| compound | symmetry | case | functional | result | measured |
|---|---|---|---|---|---|
| SnS | - | 2D sheet | HSE06@PBE | EA 2.95 eV | - |
| monoclinic HfO$_2$ | - | - | PBEsol | calculated smallest direct gap 4.046 eV | smallest direct gap = 5.61 eV (monoclinic, powder, 300 K, diffuse reflectance) |
| Ba2ZrTiO6 | P4/mmm | +1.2% uniaxial strain along [100] | PET-OMAD-S (machine-learned potential) | elastic strain energy 1.521 meV atom⁻¹; uniaxial stress σ (positive in tension) 2.961 GPa | - |
| NbV2In | Ama2 | +1.5% biaxial strain in the (001) plane | revTPSS | DOS near E$_F$ (about ±0.2 eV) 1.389 states/eV per atom | - |